When blue gold (AuIn2) is calculated with PET-MAD-S 1.6 (machine-learned potential), the volume is 23.7 Å³ per atom. In experiments on it, the volume is 22.91 Å³/atom (diffraction).

When NbAs [No. 62] is calculated with DFT-PBEsol, the volume is 17.4 Å³ per atom. As measured, NbAs (I41md) has a volume of 17.39 Å³/atom (diffraction).